Calculated properties

* Pb2SbTaO6 (space group Pmm2): GGA-PBE (remark: doubtful: it includes the strain energy of another functional's geometry) ΔH_f -1.65 eV atom⁻¹
* Nb₂TiTaO₈ (space group Cm, no. 8): GGA-PBEsol density of states within about 0.4 eV of the Fermi energy 0.218 states/eV per atom
* Li4SrSe2Br2 (space group P4/mmm), -0.75% uniaxial strain along [110]: HSE06@PBE calculated minimum direct band gap 3.718 eV
* Cs2InSbBr6 (space group Fm-3m): r²SCAN ν (Hill average) 0.296, polycrystalline longitudinal sound velocity 2.597 km/s, speed of sound (shear waves, polycrystal) 1.397 km/s, Debye characteristic temperature from elastic data 136.0 K
* ZnCl₂, 2D slab, biaxial in-plane strain ε = +2%: GGA-PBE (remark: without LO-TO splitting) highest Γ-point phonon frequency 256 cm-1
* ordered In₀.₅Ga₀.₅As₀.₅Sb₀.₅ (space group P3m1, no. 156), strained +1.5% in shear between [0001] and [11̄00]: CHGNet 0.3.0 (machine-learned potential) elastic strain energy 0.007 meV atom⁻¹, shear stress τ 0.021 GPa
* Li₂CuSb (space group F4̄3m, no. 216), (001) biaxial strain, ε = -1%: revPBE atomic volume 16.4 Å3/atom
* BiTaSe₄ (space group P6̄m2, no. 187), (0001) biaxial strain, ε = -1.5%: PBE+D3(BJ) a-axis length 3.502 Å, c-axis length 13.32 Å, ρ 8.283 g/cm^3, average nearest-neighbor distance ⟨d_NN⟩ 2.745 Å, shortest Se–neighbor distance in the first coordination shell 2.614 Å, longest center-to-vertex distance in the Se coordination polyhedron 2.876 Å
* NaLi₂V₆O₁₂ (space group P3̄, no. 147): PBE+U magnetic moment per atom 0.43 μB/atom
* VNbCN (space group P4/mmm, no. 123), (001) biaxial strain, ε = +2.4%: PET-OMAD-S (machine-learned potential) elastic strain energy 21.95 meV atom⁻¹, avg. in-plane stress (+ = tension) 14.26 GPa
* HfO₂ (space group P4₂/nmc, no. 137), (001) biaxial strain, ε = -2.4%: HSE06@PBE calculated band-gap energy 6.27 eV [measured: unstrained HfO2 (monoclinic, P21/c): band gap 5.7 eV]
* ordered Hf₀.₅Zr₀.₅W₀.₅Mo₁.₅ (space group R3m, no. 160), (0001) biaxial strain, ε = -1.5%: GGA-PBEsol density of states within about 0.2 eV of the Fermi energy 0.502 states/eV per atom, elastic strain energy 7.965 meV atom⁻¹, avg. in-plane stress (+ = tension) -4.969 GPa
* Fe3Pt2Ni3 (space group P-4m2): PET-OMat-S (machine-learned potential) atomic volume 12.6 Å3/atom
* Pd (space group Fd3̄m, no. 227): DFT-LDA density of states within about 0.2 eV of the Fermi energy 1.438 states/eV per atom
* TaReS₂Te₂ (space group P3m1, no. 156): optB88-vdW atomic volume 22.9 Å3/atom
* TiSi2O6 (space group C2), -0.75% biaxial strain in the (001) plane: rigid-ion Morse (force field) atomic volume 14.2 Å3/atom
* cubic ScLaO₃, lattice parameters set to ScInO₃ values: HSE calculated minimum direct band gap 4.205 eV [measured: unstrained ScLaO3 (Pnma): band gap 6.0 eV (onset of optical conductivity)]
* BaPbSn₂O₆ (space group Amm2, no. 38), (001) biaxial strain, ε = -1%: r²SCAN atomic volume 13.7 Å3/atom
* Ge2Ga2Te5 (space group P-3m1), +1.2% biaxial strain in the (0001) plane: r2SCAN+rVV10 atomic volume 27.2 Å3/atom
* Fe₃NiP (space group Pm3̄m, no. 221): PET-OMat-S (machine-learned potential) minimum optical phonon frequency ω_min at the Γ point (imaginary modes negative) -136.6 cm-1
* InGaNSb (space group R3m): PET-OMat-S (machine-learned potential) atomic volume 22.4 Å3/atom
* Zn₃S₂Te (space group P3m1, no. 156): r²SCAN m_h* (harmonic average over directions) 0.292 m_0
* 3C-SiC, under 10 GPa: GW (G₀W₀@PBE) calculated band-gap energy 2.21 eV [measured: SiC (3C, F-43m) at ambient pressure: band gap 2.2 eV (bulk)]
* TiTaAl₂ (space group C2/m, no. 12): r2SCAN+SOC density of states within about 0.4 eV of the Fermi energy 0.571 states/eV per atom